{"formula": "Ti3NbLi4", "sg": "Im-3m, #229", "xc": "PBEsol", "net spin moment [μ_B/atom]": 0.06}
{"formula": "(110) V2MnCo surface", "sg": "P4/mmm, #123", "case": "4.0 Å film", "xc": "r2SCAN", "remark": "doubtful", "net spin moment [μ_B/atom]": 0.00}
{"formula": "(010) TiVO4 surface", "sg": "Pmn2_1, #31", "case": "11.1 Å film", "xc": "PBE", "net spin moment [μ_B/atom]": 0.16}
{"formula": "FeF2", "sg": "P42/mnm", "xc": "PBE", "remark": "not the ground state", "net spin moment [μ_B/atom]": 1.33, "experimental value": "FeF2 (amorphous): saturation moment per atom = 1.3 μB (film, approximate; saturated at high field, below 21 K, magnetization)"}
{"formula": "(100) CrGeTe2 surface", "sg": "Pnnm, #58", "case": "10.2 Å film", "xc": "LDA", "net spin moment [μ_B/atom]": 1.00}
{"formula": "iron palladium", "sg": "R-3m, #166", "xc": "LDA", "net spin moment [μ_B/atom]": 1.58, "experimental value": "Fe0.5Pd0.5 (alloy, Fm-3m): saturation moment per atom = 1.604 μB"}
{"formula": "Mn2FeCoNi12", "sg": "I4/mmm, #139", "xc": "LDA (VWN)", "net spin moment [μ_B/atom]": 1.10}
{"formula": "Fe3Sn", "case": "thin (0001)-oriented layer, about 8 Å thick, with Ga for the outermost Sn", "xc": "r2SCAN", "net spin moment [μ_B/atom]": 1.97}
{"formula": "K2MgNiF6", "sg": "P4/mmm", "xc": "r2SCAN+rVV10", "net spin moment [μ_B/atom]": 0.20}
{"formula": "CoFe", "sg": "R-3m, #166", "xc": "PBEsol", "net spin moment [μ_B/atom]": 2.29, "experimental value": "CoFe (ordered CsCl type, Pm-3m): saturation moment per atom = 2.5 μB (298 K, atomically ordered, approximate value)"}
{"formula": "(11-20) hcp nickel surface", "case": "3.7 Å film", "xc": "PBE", "net spin moment [μ_B/atom]": 0.75}
{"formula": "cerium(III) oxide", "case": "thin (0001)-oriented layer, about 12 Å thick, with Se for the outermost O", "xc": "PBEsol", "net spin moment [μ_B/atom]": 0.34}
{"formula": "(100) Ni2Ag3 surface", "sg": "C2/m, #12", "case": "3.8 Å film", "xc": "LDA", "net spin moment [μ_B/atom]": 0.20}
{"formula": "(001) α-Sr2CrO4 surface", "case": "19.1 Å film", "xc": "r2SCAN", "net spin moment [μ_B/atom]": 0.29}
{"formula": "(110) Fe2CoNi surface", "sg": "Pmmm, #47", "case": "4.1 Å film", "xc": "PBE", "net spin moment [μ_B/atom]": 2.05}
{"formula": "MnCoAl2", "sg": "P4/mmm, #123", "xc": "PBE", "net spin moment [μ_B/atom]": 0.53}
{"formula": "K2ReI4Cl2", "sg": "I4/mmm, #139", "xc": "RPBE", "net spin moment [μ_B/atom]": 0.33}
{"formula": "FeCoPtPdNi8", "sg": "Pm, #6", "xc": "revPBE", "net spin moment [μ_B/atom]": 0.89}
{"formula": "(001) iron trigallide surface", "sg": "P4_2/mnm, #136", "case": "9.7 Å film", "xc": "SCAN", "remark": "doubtful: the cells may be in different spin or electronic states, so their differences needn't come from the stated change", "net spin moment [μ_B/atom]": 0.43}
{"formula": "MgCdCu2O4", "sg": "Pm, #6", "xc": "LDA", "net spin moment [μ_B/atom]": 0.11}
{"formula": "RhCo", "sg": "R-3m", "case": "(11-20) surface, 6.5 Å film", "xc": "PBEsol", "net spin moment [μ_B/atom]": 1.20}
{"formula": "CsVBr3", "sg": "P6_3/mmc, #194", "xc": "PBEsol", "remark": "not the ground state", "net spin moment [μ_B/atom]": 0.60}
{"formula": "(11-20) FeCo2 surface", "sg": "P-6m2, #187", "case": "6.1 Å film", "xc": "PBEsol", "net spin moment [μ_B/atom]": 2.03}
{"formula": "L12 Co3Pd", "xc": "rSCAN", "net spin moment [μ_B/atom]": 1.50}